Computed values

tetragonal Sc$_{3}$Bi (I4/mmm) by r2SCAN meta-GGA => bulk modulus 64 GPa
BaZrO3 (R-3) by r2SCAN meta-GGA => ΔH$_{f}$ -3.47 eV/atom [observed: BaZrO3 (cubic perovskite, Pm-3m): formation enthalpy -1780 kJ/mol, or -3.68 eV/atom (powder, 298.15 K, emf third-law analysis combined with binary oxide data)]
orthorhombic CaLaRh$_{2}$Al (Imm2) by r2SCAN meta-GGA => ΔH$_{f}$ -0.78 eV/atom
Ca3MnN3 (P63/m) by HSE06 hybrid DFT => calculated E$_{g}$^dir 1.43 eV